According to r²SCAN, PbAl2S4 in Cccm, orthorhombic has a mean atomic volume of 23.4 Å^3/atom.

According to r²SCAN, NaBCl4 in I-4, tetragonal has a mean atomic volume of 25.1 Å^3/atom.

According to HSE06, CuGa2Si2As5 in P1 has a mean atomic volume of 21.5 Å^3/atom.

At the r2SCAN+rVV10 level, Lu4Ni4Pb3 in Immm shows a mean atomic volume of 20.2 Å^3/atom.

At the PBEsol level, ThNiGeSi in Cmcm, orthorhombic shows a mean atomic volume of 17.6 Å^3/atom.

At the r2SCAN+rVV10 level, LaPaN2Se in P3m1 shows a mean atomic volume of 19.4 Å^3/atom.

At the r²SCAN level, K5Ba5Cu12Te20 in P4mm, tetragonal shows a mean atomic volume of 28.8 Å^3/atom.

According to r2SCAN+rVV10, Ge3SbTe4I in P3m1 has a mean atomic volume of 30.3 Å^3/atom.

According to r2SCAN+rVV10, (NO)(ClF2) in Cm, monoclinic has a mean atomic volume of 13.6 Å^3/atom.

At the HSE06 level, CsCuO in Cmcm, orthorhombic shows a mean atomic volume of 27.0 Å^3/atom. Experimentally, it has a volume of 25.60 Å³/atom (diffraction).

According to r2SCAN+rVV10, NbW2Te3 in P21/m, monoclinic has a mean atomic volume of 27.4 Å^3/atom.

At the r²SCAN level, Ca2PtI2 in R-3m, rhombohedral shows a mean atomic volume of 34.3 Å^3/atom.

At the r²SCAN level, CaLaGaO4 in Cmc21 shows a mean atomic volume of 12.8 Å^3/atom. When CaLaGaO4 (Pna21) is measured, the volume is 15.49 Å³/atom (diffraction).

According to r²SCAN, PdAg2 in I4/mmm has a mean atomic volume of 16.4 Å^3/atom.

According to PBEsol, Ra3Al2N4 in Pnna, orthorhombic has a mean atomic volume of 18.4 Å^3/atom.

At the r2SCAN+rVV10 level, ZrHg in P4/mmm, tetragonal shows a mean atomic volume of 21.0 Å^3/atom. Measurements on ZrHg (P4/mmm) find a volume of 20.65 Å³/atom (diffraction).

At the r2SCAN+rVV10 level, 6R-TaS2 in R3m shows a mean atomic volume of 19.4 Å^3/atom. Measurements on TaS2 (Fmm2) find a volume of 35.06 Å³/atom (diffraction).

At the PBEsol level, RhIrAl2 in Fm-3m shows a mean atomic volume of 13.2 Å^3/atom.

According to r2SCAN+rVV10, NaLi3N in P-3m1, trigonal has a mean atomic volume of 14.4 Å^3/atom.

According to r²SCAN, CaPb2Br6 in Immm has a mean atomic volume of 32.3 Å^3/atom.

According to HSE06+D3, PS in C2/m has a mean atomic volume of 20.9 Å^3/atom. Measurements on PS (C2/c) find a volume of 23.57 Å³/atom (diffraction).

According to r²SCAN, CuZrTe2 in P-3m1, trigonal has a mean atomic volume of 23.4 Å^3/atom.

At the r2SCAN+rVV10 level, BiTeBr in P3m1, trigonal shows a mean atomic volume of 35.1 Å^3/atom.

According to r²SCAN, Rb2GeF6 in P63mc, hexagonal has a mean atomic volume of 16.3 Å^3/atom. As measured, Rb2GeF6 (P63mc) has a volume of 16.35 Å³/atom (diffraction).